| compound | space group | system | functional | remark | volume [Å³/atom] | measured |
|---|---|---|---|---|---|---|
| Cs2CuIrI6 | Fm-3m | - | MACE-MPA-0 (machine-learned potential) | - | 37.0 | - |
| Nb4Ga3 | P6/mmm | - | HSE12 | - | 16.2 | - |
| SiO2 | P2_12_12_1 | +0.5% biaxial strain in the (001) plane | MACE-MPA-0 (machine-learned potential) | - | 15.7 | unstrained SiO2 (P212121): volume 15.57 Å³/atom (diffraction) |
| SiC | P-3m1 | - | r2SCAN-L | - | 10.6 | SiC (24-layer polytype, R3m): volume 10.37 Å³/atom (diffraction) |
| WAs | Cmcm | +1.5% biaxial strain in the (001) plane | r²SCAN | - | 16.1 | - |
| BaZnPbGa2 | Imm2 | - | r²SCAN | - | 25.1 | - |
| cooperite (PtS) | - | +0.75% biaxial strain in the (001) plane | PBEsol | - | 18.4 | unstrained PtS (P42/mmc): volume 18.36 Å³/atom (diffraction) |
| CePt2Al3 | P6/mmm | - | PBEsol | - | 17.6 | - |
| epsilon-InSe | P-6m2 | - | HSE06+D3 | - | 30.1 | - |
| NaCdCO3F | P-6m2 | - | r2SCAN+D4 | - | 13.0 | - |
| CaMgTi4O10 | Amm2 | -1% uniaxial strain along [001] | HSE06 | - | 13.8 | - |
| ordered Ba0.25Sr0.75O2 | Fmmm | - | HSE06 | - | 16.0 | - |
| Mg2GdCu | I4/mmm | - | LDA+U | - | 19.3 | - |
| ordered MgTiIrIn0.5Al0.5 | P-4m2 | -0.5% biaxial strain in the (001) plane | PBEsol | - | 15.5 | - |
| Nb2TaW6 | C2/m | - | PBEsol | - | 16.2 | - |
| RbZnCoH6 | P312 | - | SevenNet-0+D3(BJ) (machine-learned potential) | doubtful: it relaxed to a cell whose proportions differ from the given one's by over 8% | 10.4 | - |
| GaNbO4 | C2/m | +0.75% uniaxial strain along [100] | PET-OMat-S (machine-learned potential) | - | 13.1 | unstrained GaNbO4 (C2): volume 12.59 Å³/atom (diffraction) |
| Al2SnN | P6_3/mmc | - | SG4 | - | 15.0 | - |
| Cs2LiVI6 | P-3m1 | +2% uniaxial strain along [0001] | r²SCAN | - | 40.9 | - |
| Au3Ag4 | I4/mmm | - | HSE12s | - | 17.9 | - |
| Al8P5Bi3 | Amm2 | - | r²SCAN | - | 24.3 | - |
| Ba2IrO4 | I4/mmm | -1% biaxial strain in the (001) plane | rev-vdW-DF2 | - | 15.5 | - |
| chalcopyrite BeCN2 | - | - | MS0 | - | 6.1 | - |
| cinnabar (HgS) | P3221 | - | LDA | - | 22.0 | volume 23.55 Å³/atom (diffraction) |
| Sr4Sb2O | I4mm | - | LDA | doubtful | 28.5 | - |
| CdAl7 | Fm-3m | - | LDA | - | 16.7 | - |
| Hf2FeSi | Pmmn | - | HSE06 | doubtful | 17.6 | - |
| cubic perovskite BaBiO3 | - | at 6 GPa | r²SCAN | - | 16.0 | BaBiO3 (C2/m) at ambient pressure: volume 16.35 Å³/atom (diffraction) |
| Ba3ZnP2O | P4/mmm | - | optB88-vdW | - | 31.0 | - |
| Pb5SnZnSe7 | R3m | at 1.5 GPa | vdW-DF-C09 | - | 26.5 | - |
| Ag4In3Sn2Sb | P3m1 | - | r²SCAN | - | 24.1 | - |
| Ti5Cr | Cmmm | - | MACE-MPA-0 (machine-learned potential) | - | 16.0 | - |